{"compound": "tetragonal ScAlN2", "space_group": "P4/mmm", "method": "GW (G₀W₀@PBE)", "calculated band gap [eV]": 1.82}
{"compound": "orthorhombic AlInN2", "space_group": "Pmma", "experiment": "Al0.5In0.5N (alloy, wurtzite, P63mc): optical gap = 2.56 eV (film, sputtered on sapphire, degenerate n-type 10^20-10^21 cm-3, Burstein-Moss shifted)", "method": "rev-vdW-DF2", "calculated smallest direct gap [eV]": 0.664}
{"compound": "tetragonal Sc3Si2N3O4", "space_group": "I-4m2", "system": "2.5 GPa", "method": "r2SCAN meta-GGA", "lattice constant a [Å]": 3.485, "lattice constant c [Å]": 18.53, "density [g/cm³]": 4.383, "mean distance to the nearest neighbour [Å]": 1.909, "shortest distance from Sc to its first shell of neighbours [Å]": 2.037, "longest distance from Sc to its first shell of neighbours [Å]": 2.692}
{"compound": "C15 ScAl2", "system": "+1.5% isotropic strain within the (001) plane", "method": "r2SCAN meta-GGA", "remark": "without LO-TO splitting", "top optical phonon [cm-1]": 456}
{"compound": "tetragonal CdPb3O4", "space_group": "P4mm", "method": "MACE-MPA-0+D3(BJ) (machine-learned potential)", "elastic constant C11 [GPa]": 61.45, "elastic constant C12 [GPa]": 63.18, "elastic constant C13 [GPa]": 18.18, "elastic constant C33 [GPa]": 24.11, "elastic constant C44 [GPa]": 10.04}
{"compound": "monoclinic Mg3Al2N4", "space_group": "C2/c", "system": "+1% isotropic strain within the (100) plane", "method": "DFT (PBE)", "remark": "doubtful", "hole mass (harmonic mean over directions) [m_e]": 0.715}
{"compound": "zincblende gallium(III) nitride", "system": "4 GPa", "experiment": "GaN (P63mc) at ambient pressure: volume = 11.52 Å³/atom (diffraction)", "method": "DFT (PBEsol)", "volume [Å³/atom]": 11.3}
{"compound": "Ag", "space_group": "Fm-3m", "experiment": "volume = 17.06 Å³/atom (diffraction)", "method": "rSCAN", "volume [Å³/atom]": 17.3}